Computed values

Hf2CN (P4/mmm), at 8 GPa / DFT (PBEsol) / volume 11.4 Å³/atom
Li2BiSbO6 (P4/m) / DFT (PBE) / volume 12.5 Å³/atom
hafnium nitride (HfN) (P63/mmc), +0.5% isotropic strain within the (0001) plane / DFT (PBE) / volume 11.8 Å³/atom; vs expt.: unstrained HfN (Fm-3m): volume 11.53 Å³/atom (diffraction)
Sc5AlN6 (C2/m), +1.6% isotropic strain within the (001) plane / DFT (PBE) / volume 11.3 Å³/atom